Computed values

r2SCAN run on In2Ga2BAs5 (space group I-4m2) finished: formation energy = -0.18 eV/atom
r2SCAN+SOC run on tetragonal Mo3 Ta2 V1 (space group P4/mmm, No. 123) (remark: doubtful: it includes the strain energy of another functional's geometry) finished: formation energy = -0.15 eV/atom
HSE06 run on tetragonal Cu3 Ge4 La2 Pt1 (space group P-4m2, No. 115), neutral V_Ge (site 1 of 3), 30-atom cell, from the pure elements (remark: doubtful: it includes the strain energy of another functional's geometry) finished: formation energy = 1.03 eV
HISS run on TlSe-type InGaTe2 (100) (space group I4/mcm, No. 140), 8.3 Å film finished: ionization energy = 5.72 eV
r2SCAN run on monoclinic Cd2 S5 Se1 Zn4 (space group Cm, No. 8), neutral Se_S (site 4 of 5), 36-atom cell, from the pure elements finished: formation energy = 0.21 eV
r2SCAN run on Zr3NbCu2 (space group P4/mmm), (110) surface, 9.3 Å film finished: density of states within about 0.2 eV of the Fermi level = 1.155 states/eV per atom
PBEsol run on monoclinic Cr1 O4 U1 (space group P21/c, No. 14) finished: shortest distance between two atoms = 1.914 Å
r2SCAN run on 2H-Ag, Sn_Ag, 1 in 36 (remark: doubtful) finished: density of states within about 0.4 eV of the Fermi level = 0.253 states/eV per atom
r2SCAN run on K2IrO4 (space group C2/m), (001) surface, 17.4 Å film finished: net magnetic moment = 0.14 μB/atom
PET-OMat-S (machine-learned potential) run on tetragonal Hg2 S1 Te2 Zn1 (space group I-4m2, No. 119), Sb_S, 1 in 5 finished: substitution energy = 0.75 eV
PBEsol run on andalusite (Al2SiO5) finished: formation energy = -3.01 eV/atom; vs measured: formation enthalpy = -2592 kJ/mol, or -3.358 eV/atom (298 K, NIST-JANAF thermochemical tables)
PBEsol run on trigonal Cd2 Hg1 S1 Se2 (11-20) (space group P3m1, No. 156), 4.3 Å film finished: calculated band gap = 1.66 eV